DFT results

1. YbPdIn2 in Cmcm: r2SCAN calculated density 9.48 g cm⁻³, energy above the convex hull of competing phases -38 meV per atom, cohesive energy 3.46 eV per atom, total DOS at the Fermi energy 0.72 per eV per atom
2. MnNaCl4 in P2_1/c: r²SCAN+U formation energy per atom -1.51 eV per atom
3. Co3Mg2Si in R-3m: PBE formation energy per atom -0.25 eV per atom
4. ReF6 in I4/m: r2SCAN calculated density 4.11 g cm⁻³, energy above the convex hull of competing phases 17 meV per atom, cohesive energy 4.16 eV per atom; vs observed: ReF6 (phase not stated): density = 4.06 g/cm³ (solid, below melting point)
5. Zn2Be3Cu5 in P4/mmm: r2SCAN volume per atom 10.7 Å³/atom
6. CoLiO2 in P-1: r2SCAN volume per atom 8.0 Å³/atom; vs observed: CoLiO2 (R-3m): volume = 8.06 Å³/atom (diffraction)
7. CuMn4O8 in Cm: r2SCAN maximum atomic magnetic moment μ_max 3.77 μB, spontaneous magnetization 0.00 T, lowest energy among non-FM spin configurations, referenced to FM -15 meV per magnetic atom
8. Tl2RbCsI6 in Fm-3m: r²SCAN+rVV10 volume per atom 46.0 Å³/atom
9. TlTeBrF6 in R3m, start: HSE06: derived from G₀W₀@HSE06 G₀W₀ quasiparticle gap opening relative to HSE06 1.77 eV
10. MnCuTeO6 in C2: r2SCAN calculated density 5.89 g cm⁻³, energy above the convex hull of competing phases 13 meV per atom, cohesive energy 4.21 eV per atom
11. MgLiF3 in Pnma: r2SCAN formation energy per atom -3.53 eV per atom
12. MoMnOsGa in I-4m2: r2SCAN maximum atomic magnetic moment μ_max 3.54 μB, spontaneous magnetization 0.00 T, magnitude of the spin polarization at the Fermi level 0.0 %, lowest energy among non-FM spin configurations, referenced to FM -97 meV per magnetic atom
13. InAgGeSe4 in I-4: r²SCAN+rVV10 magnetic moment per atom 0.00 μB/atom
14. AlMnIr2 in P4/mmm: r2SCAN (remark: the magnetic order is undecided) maximum atomic magnetic moment μ_max 3.64 μB, spontaneous magnetization 0.00 T, magnitude of the spin polarization at the Fermi level 0.0 %, lowest energy among non-FM spin configurations, referenced to FM -3.1 meV per magnetic atom
15. AgTeBr in P4_1: r²SCAN+rVV10 magnetic moment per atom 0.00 μB/atom
16. VNaK2O4 in Ccc2: r2SCAN magnetic moment per atom 0.00 μB/atom
17. Rh2PrGe2 in I4/mmm: PBE formation energy per atom -0.88 eV per atom
18. AgSrP in P6_3/mmc: HSEsol formation energy per atom -0.86 eV per atom
19. RbPF6 in R-3: r2SCAN calculated density 3.37 g cm⁻³, energy above the convex hull of competing phases -217 meV per atom, cohesive energy 4.21 eV per atom
20. Ni3B4 in Immm: PBE compression modulus 247 GPa
21. ZnRh in Pm-3m: r2SCAN formation energy per atom -0.44 eV per atom
22. Be2B2PN5 in C2: r2SCAN calculated density 3.36 g cm⁻³, energy above the convex hull of competing phases 108 meV per atom, cohesive energy 5.88 eV per atom
23. BaSmCuS3 in Cmcm: r2SCAN formation energy per atom -1.97 eV per atom
24. PtBaSb in P-6m2: r2SCAN calculated density 8.42 g cm⁻³, energy above the convex hull of competing phases -83 meV per atom, cohesive energy 4.51 eV per atom, total DOS at the Fermi energy 0.59 per eV per atom